DFT results

Crystal  Symmetry  lab value  Method  Atomic volume [Å3/atom]
SrCr2O4  Pmmn  volume 12.51 Å³/atom (diffraction)  r2SCAN+rVV10  12.4
UPd₂Ge₂  I4/mmm  -  r2SCAN+rVV10  18.2
BaCrH₈  I4̄m2  -  r2SCAN  10.1
ScAlC  Cmcm  -  r2SCAN  14.2
P₄O₆  Cmcm  P4O6 (P21/m): volume 16.60 Å³/atom (diffraction)  r2SCAN+D4  16.4
Ca₂PdPt₂Be  Cmcm  -  r2SCAN  17.4
NaSnN  P6₃mc  volume 17.44 Å³/atom (220 K, diffraction)  vdW-DF-cx  17.5
Ta₂Mo₂O₁₁  R3̄m  -  r2SCAN  15.7
KOsF₆  R3̄  volume 15.14 Å³/atom (diffraction)  PBE  16.8
YTa2B2  Cmmm  -  r2SCAN  15.0
RbSr₂ReO₆  P1̄  -  r2SCAN  15.3
Lu₃NiO₆  Cmc2₁  -  r2SCAN+U  12.4